When SnTe3O8 (Ia-3) is measured, the volume is 14.42 Å³/atom (diffraction). Calculations on SnTe<sub>3</sub>O<sub>8</sub> [Ia-3] with r2SCAN meta-GGA yield a volume per atom of 14.9 Å³/atom.